Calculated properties

Hf3Ir4Al in P4/mmm
functional: PBEsol
volume: 16.1 Å³ per atom

sodium lithium aluminum fluoride Na8LiAl3F18 in P3, #143
functional: a learned potential, harmonic, on a structure that the potential relaxed and DFT didn't
lowest optical phonon at Γ (negative if imaginary) by a learned potential: 62 cm⁻¹
highest phonon at Γ without the LO shift by a learned potential: 692 cm⁻¹
lowest phonon among the waves that double the cell (negative if imaginary) by a learned potential: 33 cm⁻¹
most imaginary phonon (negative, or 0 if there is none) by a learned potential: 0 cm⁻¹
top of the phonon spectrum by a learned potential: 693 cm⁻¹
mean phonon frequency by a learned potential: 297 cm⁻¹

GaAlSe3 in Pnma
functional: r2SCAN+rVV10
magnetic moment: 0.00 μB per atom

W5Re3 in P-4m2
functional: r²SCAN
shear modulus: 151 GPa
Young's modulus: 396 GPa

barium iridium hydride Ba2IrH5 in P4/nmm, #129
functional: r²SCAN
calculated band gap: 0.43 eV

zinc palladium selenide ZnPd3Se4 in P-43n, #218
functional: r²SCAN
density: 7.29 g/cm³
energy above competing phases: 20 meV/atom
cohesive energy: 3.47 eV/atom

iron titanium niobium oxide FeTi3Nb2O12 in Cmmm, #65, gap: HSE06, wavelength: 276, period: 111, width: 33, height: 167
functional: Meep, on r2SCAN+U with the gap of HSE06
wire-grid extinction ratio at 276 nm: 41.0 dB
wire-grid transmittance at 276 nm: 42 %

scandium cobalt germanide ScCoGe in P-62m, #189
functional: r²SCAN
volume: 15.6 Å³ per atom

Mg2SeS in R-3m
functional: r2SCAN+rVV10
density: 3.51 g/cm³
energy above competing phases: 16 meV/atom
cohesive energy: 3.92 eV/atom

Y4BiTe3 in Pm-3m
functional: r²SCAN
formation energy: -1.44 eV per atom

(11-20)-oriented GaGeSe surface in P63mc, #186
functional: r2SCAN+D4
surface energy: 0.84 J/m²

MgAlVO4 in Imma
functional: r2SCAN+U
bulk modulus: 186 GPa

Zn2Si5O12 in P21
functional: r2SCAN, of the electrons alone, at long wavelengths
birefringence: 0.018
refractive index: 1.565

Na2CuSb in Cmcm
functional: r2SCAN+rVV10
volume: 23.9 Å³ per atom

C54 titanium digermanide in Fddd, #70
functional: PBEsol
volume: 15.5 Å³ per atom
experiment: volume 15.97 Å³/atom (diffraction)

ScCuAu intermetallic in Cmcm, #63, (021) surface plane
functional: r2SCAN+rVV10
surface energy: 1.64 J/m²

HfNb4N in I4/mmm
functional: r²SCAN
shear modulus: 53 GPa
Young's modulus: 145 GPa

CuMgVO4(OH) in P212121, #19, temperature: 300
functional: Boltzmann equation in r2SCAN
remark: without scattering by spins
mean lattice thermal conductivity in r2SCAN at 300 K: 1.67 W/(m K)
lattice thermal conductivity in its worst direction at 300 K by the Boltzmann equation in r2SCAN: 1.43 W/(m K)
ratio of the best direction's lattice thermal conductivity to the worst's at 300 K by the Boltzmann equation in r2SCAN: 1.40

L10 CoPt
functional: r²SCAN
volume: 13.4 Å³ per atom
experiment: volume 13.34 Å³/atom (diffraction)

LiC5 in Cmmm
functional: r²SCAN
density: 2.24 g/cm³
energy above competing phases: 17 meV/atom
cohesive energy: 6.62 eV/atom
states at Fermi level: 0.16 per eV per atom

BeSiAs2 in Pmc21, #26
functional: r²SCAN
volume: 18.9 Å³ per atom

Ta3MoTc3 in Cmmm
functional: r²SCAN
density: 13.91 g/cm³
energy above competing phases: 27 meV/atom
cohesive energy: 7.37 eV/atom
states at Fermi level: 0.26 per eV per atom

manganese cobalt phosphide MnCoP8 in C2/c, #15
functional: PBEsol
magnetic moment: 0.00 μB per atom

MgGa2SnAs4 in I-42m
functional: HSE06
calculated least direct gap: 1.17 eV